With LDA, we obtain for Au2Ag3 (C2/m) a V/N of 16.2 Å3/atom. With Tersoff (force field), we obtain for SiGe (No. 69) (-1% biaxial strain in the (001) plane) a V/N of 22.3 Å3/atom. With r2SCAN-L, we obtain for InBi (P4/nmm) (+2.4% biaxial strain in the (001) plane) a V/N of 31.9 Å3/atom. In experiments on unstrained InBi (P4/nmm), the volume is 29.88 Å³/atom (diffraction). With r2SCAN+D3(BJ), we obtain for NH₄At (No. 44) (+2% biaxial strain in the (001) plane) a V/N of 17.0 Å3/atom. With HSE06, we obtain for MgPbSeS (I41md) a V/N of 23.9 Å3/atom. With r2SCAN+rVV10, we obtain for GeZr₂S₃Se₃ (No. 156) (-0.75% biaxial strain in the (10-10) plane) a V/N of 22.9 Å3/atom. With MS0, we obtain for MgLaNi₂P₂ (No. 164) a V/N of 15.8 Å3/atom. Calculations on BaPAs (P21/m) with HISS yield a V/N of 27.4 Å3/atom. Calculations on CdAsS₂Br (No. 12) with LDA yield a V/N of 22.0 Å3/atom. Calculations on BaMg₄GeSi₂ (No. 123) with WC yield a V/N of 22.7 Å3/atom. Calculations on FrK₄Br₅ (No. 71) with PBEsol yield a V/N of 38.3 Å3/atom. With LDA, we obtain for SrPbSSe (No. 123) a V/N of 26.8 Å3/atom.